tetragonal NiSiP2 (P-4m2) (C222-ordered) was studied in BEEF-vdW, where its average DOS within approximately ±0.4 eV of the Fermi level equals 0.414 states/eV per atom.
ZnSc2O (R-3m) was studied in r²SCAN, where its density ρ equals 4.671 g/cm³, its mean distance to the closest neighbouring atom equals 2.392 Å, its a equals 3.209 Å, its lattice constant c equals 20.48 Å and its average nearest-neighbor distance at the 12-coordinate Zn site equals 3.023 Å.
tetragonal Ni4ZrHf2P4 (I-42m) was studied in MACE-MPA-0 (machine-learned potential), where its elastic stiffness c11 equals 229.8 GPa, its elastic stiffness c12 equals 114.0 GPa, its elastic stiffness c13 equals 106.3 GPa, its elastic stiffness c33 equals 270.3 GPa and its elastic stiffness c44 equals -60.65 GPa.
monoclinic C4H4N6S5 (P21/c) was studied in HISS+SOC, where its m_e* equals 2.33 m_e.
Within HLE16, hexagonal ordered Ge0.75Si0.25C (P-6m2) (uniaxial strain ε = +2% along [11-20]) is found to have a m_e* of 0.54 m_e.
Within r²SCAN, monoclinic Ga2In3As2Sb3 (C2) (same cell size and shape as In3Ga2P2Sb3) is found to have a mean distance to the closest neighbouring atom of 2.542 Å and an average nearest-neighbor distance at the 4-coordinate As site of 2.572 Å.
rhombohedral AuBa2O2F (R-3m) was studied in GGA-PBEsol, where its cell volume per atom equals 21.9 A^3/atom.
Within vdW-DF2, Fe4CoNi15 (P4/mmm) (at 12 GPa) is found to have an average DOS within approximately ±0.4 eV of the Fermi level of 1.046 states/eV per atom, a spin polarisation in the vicinity of the Fermi level of -62.09 % and a highest spin magnetic moment among all atomic sites of 2.709 Bohr magnetons.
Within HISS, rhombohedral CrMn2GeS6 (R3) (+4.5% [0001] uniaxial strain, lateral dimensions fixed) is found to have a net magnetization of 1.07 Bohr magnetons per atom.
NiAs-type chromium(II) sulfide (same cell size and shape as NbS) was studied in r²SCAN, where its average DOS within approximately ±0.2 eV of the Fermi level equals 0.486 states/eV per atom, its average band velocity magnitude at E_F equals 3.175 10⁵ m/s, its spin polarisation in the vicinity of the Fermi level equals 40.80 %, its Voigt–Reuss–Hill shear modulus equals 40.32 GPa, its Young's modulus (Voigt–Reuss–Hill average) equals 96.93 GPa and its elastic stiffness c11 equals 128.3 GPa.
Within PET-OMat-S (machine-learned potential), rhombohedral Hf2Si5C4Ge3 (R3m) (at p = 1 GPa) is found to have a cell volume per atom of 15.5 A^3/atom.
orthorhombic Al4Co2TaTi (Pmm2) (biaxial ε_∥ = +1.5%, (010) plane) was studied in r²SCAN, where its a equals 2.931 Å, its unit-cell edge length b equals 4.269 Å, its lattice constant c equals 9.103 Å, its density ρ equals 6.628 g/cm³, its mean distance to the closest neighbouring atom equals 2.521 Å and its minimum first-shell distance around Al equals 2.435 Å.
Within HSE, tetragonal NiIr8 (I4/mmm) is found to have an average DOS within approximately ±0.2 eV of the Fermi level of 0.848 states/eV per atom.
Within HSE, tetragonal Sc2Pr2SrO7 (I4/mmm) is found to have a highest spin magnetic moment among all atomic sites of 1.902 Bohr magnetons.
Within HSEsol, triclinic C8H7BrO2Ru (P-1) (at p = 4 GPa) is found to have a calculated band gap E_g of 3.59 eV.
Within HSE, trigonal Sn2Pb3MgS6 (P3m1) (same cell size and shape as MgPb3Sn2Se6) is found to have a calculated band gap E_g of 1.36 eV.
Within GGA-PBEsol, cubic PtV (Pm-3m) (same cell size and shape as TiPt) is found to have an average DOS within approximately ±0.2 eV of the Fermi level of 1.823 states/eV per atom, an average band velocity magnitude at E_F of 2.897 10⁵ m/s, a spin polarisation in the vicinity of the Fermi level of 47.00 % and a highest spin magnetic moment among all atomic sites of 1.643 Bohr magnetons.
monoclinic C4H4O2 (P21) (biaxial ε_∥ = +1%, (001) plane) was studied in rVV10, where its cell volume per atom equals 10.0 A^3/atom. As measured, unstrained C4H4O2 (P21) has a volume of 10.77 Å³/atom (262 K, diffraction).
Within r2SCAN+rVV10, tetragonal Al2TiLaO6 (P4/mmm) is found to have an average DOS within approximately ±0.2 eV of the Fermi level of 0.134 states/eV per atom, a spin polarisation in the vicinity of the Fermi level of 100 % and a highest spin magnetic moment among all atomic sites of 1.060 Bohr magnetons.
Within GGA-PBEsol, rhombohedral Mg2Cd5S6Se (R3m) is found to have a ΔH_f of -0.82 eV/atom.
rhombohedral TiInTlKCl6 (R3) (biaxial ε_∥ = +1%, (11-20) plane) was studied in HSE, where its cell volume per atom equals 31.3 A^3/atom.
trigonal IrPdCoFe3 (P3m1) was studied in GGA-PBEsol, where its compression modulus equals 198 GPa.
orthorhombic RuPt5 (Cmmm) was studied in BEEF-vdW, where its ΔH_f equals 0.03 eV/atom.
tetragonal La2Mg (I4/mmm) was studied in HSE, where its compression modulus equals 27 GPa.